HfTe₅ (space group Cmcm), -1.5% uniaxial strain along [100] / SCAN+rVV10 / volume: 32.9 Å³ per atom [lab value: unstrained HfTe5 (Cmcm): volume = 32.95 Å³/atom (diffraction)]
NiLa₃N₃ (space group P4/mmm) / vdW-DF-C09 / E_f: -1.50 eV per atom
AgPt₂Fe (space group P4/mmm) / EAM (force field) / elastic modulus C44: 61.42 GPa / isotropic Poisson ratio (VRH): 0.369 / longitudinal sound velocity v_l (polycrystalline): 3.881 km/s / isotropic aggregate V_S: 1.769 km/s / elastic-constant Debye temperature T_D: 245.4 K
C₂₂H₁₉NOSe (space group P1), at 2 GPa / r2SCAN+D3(BJ) / lowest optical-branch frequency at the BZ center (negative for an imaginary mode): 43.96 cm⁻¹
MgWN2 (space group P63/mmc) / QSGW / theoretical smallest valence-to-conduction band gap at the same k-point: 2.537 eV
HfSrN₂O₈ (space group P3̄) / PBEsol (remark: without LO-TO splitting) / top zone-centre optical mode: 1132 cm⁻¹
FeIr4In3 (space group P4/mmm) / PBEsol+SOC / net magnetic moment μ: 0.50 μ_B/atom
Cd3Al2S5Se (space group R3), on the lattice of Zn3Al2S5Se / AK13 / theoretical band gap: 3.57 eV
BaFeCoP2 (space group C2) / SevenNet-l3i5 (machine-learned potential) / E_f: -0.87 eV per atom
Sn₂SeTe (space group Pmn2₁) / TASK / hole eff. mass (directional harmonic avg.): 0.202 m0
V₄O₉ (space group Pnma), +1.5% uniaxial strain along [010], other dimensions held / HSE06 (remark: doubtful: the run may have ended in a false, metastable or unconverged electronic or spin state) / theoretical band gap: 0.00 eV
CrMn₂Se₆ (space group C2/m) / mBEEF / theoretical band gap: 0.00 eV